Computed values

According to DFT-PBEsol, Li2TaNbO6 (R-3) has a theoretical direct band gap of 2.972 eV.

At the DFT-HSE06 level, BaBrI (F4̄3m) (pressurized to 2 GPa) shows a theoretical energy band gap of 5.18 eV. In experiments on BaBrI (Pnma) at ambient pressure, the band gap is 5.58 eV (measured exciton peak).

According to DFT-r2SCAN, Ba3SrTa2O9 (P-3m1) (-1.6% biaxial strain in the (11-20) plane) has a CBM effective mass of 0.71 m_0.

At the DFT-PBEsol level, Al2AsSb (P-4m2) shows an atomic volume of 25.9 Å³/atom.

At the DFT (LDA) level, WIrO₄ (Cmmm) (uniaxial strain ∥ [010]: -1.6%) shows an average DOS within approximately ±0.2 eV of the Fermi level of 0.278 states/eV per atom, an energy relative to the unstrained structure of 4.244 meV/atom and an applied uniaxial stress (σ > 0 for tension) of -6.833 GPa.

According to DFT-PBEsol, TlGaPAs (P3m1) (uniaxial strain ∥ [0001]: +2%) has an energy relative to the unstrained structure of 3.398 meV/atom and an applied uniaxial stress (σ > 0 for tension) of 2.253 GPa.

According to DFT-PBE, a free-standing 2D crystal of In₂Ga₂Se₃Te (in-plane εxx = εyy = +1.5%) (remark: doubtful) has an IP of 5.39 eV.

At the PET-OMat-S (machine-learned potential) level, cubic perovskite caesium calcium bromide (Pm3̄m) shows an atomic volume of 38.5 Å³/atom.

According to PET-MAD-S 1.6+D3(BJ) (machine-learned potential), Hf2TiS3Se3 (Cm) (+1.5% biaxial strain in the (001) plane) has an energy relative to the unstrained structure of 4.460 meV/atom and a direction-averaged in-plane stress σip (positive for tension) of 2.115 GPa.

At the DFT (LDA) level, calcium tin oxide (Pm3̄m) (with the lattice vectors of CaTiO₃) (remark: doubtful) shows a mh* (harmonic average over directions) of 1.073 m_0.

According to MACE-MPA-0 (machine-learned potential), BaPd₂PSb (P4mm) (biaxially strained by +2% in the (001) plane) has an energy relative to the unstrained structure of 3.100 meV/atom and a direction-averaged in-plane stress σip (positive for tension) of 1.099 GPa.

At the SevenNet-l3i5 (machine-learned potential) level, HgZnSe₂ (P3m1) (uniaxial strain ∥ [0001]: +1%) shows a wavenumber of the lowest-lying optical phonon at the Brillouin zone centre (negative if imaginary) of 34.41 cm⁻¹.

According to DFT-HSE06, Ga₂NP (P4̄m2) has a theoretical energy band gap of 0.33 eV.

At the DFT (LDA) level, Ta₂SbVO₁₀ (Pm) (pressurized to 5 GPa) shows a maximum first-shell bond length around oxygen of 2.154 Å and a dilatation ΔV/V of -2.407 %.

According to SevenNet-0 (machine-learned potential), ScGeSbTe4 (Cmme) has a polycrystalline shear modulus in the Voigt-Reuss-Hill approximation of 20.18 GPa, a Hill-averaged Young's modulus of 51.64 GPa, a Γ-point frequency of the computational cell's topmost phonon branch of 150.5 cm⁻¹, a ΔE relative to the I4̄m2 configuration of -13.96 meV/atom, a Hill-averaged Poisson ratio of 0.279 and a polycrystalline longitudinal sound velocity of 3.385 km s⁻¹.

At the DFT-PBE level, PtMn₂ (Immm) (with the lattice vectors of PtNi₂) shows an average nearest-neighbour interatomic distance of 2.531 Å and an average of the 12 shortest interatomic distances from the Mn site of 2.608 Å.